Computed values

1. wurtzite gallium arsenide: PBEsol volume per atom 22.7 Å³ per atom [experiment: GaAs (F-43m): volume = 22.59 Å³/atom (diffraction)]
2. tetragonal HfSi$_{4}$C$_{5}$ [I$\bar{4}$]: PBEsol calculated E$_{g}$ (direct) 1.903 eV
3. trigonal GaIn$_{2}$P$_{2}$As [P3m1]: GFN1-xTB (tight binding) Voigt–Reuss–Hill shear modulus 22.36 GPa, modulus of elasticity (Hill average) 60.11 GPa, single-crystal elastic constant C11 98.27 GPa, single-crystal elastic constant C12 46.18 GPa, single-crystal elastic constant C13 42.99 GPa, single-crystal elastic constant C33 119.0 GPa
4. cubic AlNiMnTa [F$\bar{4}$3m], on the lattice of TaMnIrAl: r2SCAN net magnetization 0.23 μB per atom